Computed values

Measurements on bulk CdCl2 (R-3m) find a band gap of 6.4 eV (single crystal, near-normal-incidence reflectance). At the GLLB-SC level, a sheet of CdCl2 (R-3m) (1 layer) shows a calculated VBM–CBM gap of 6.66 eV.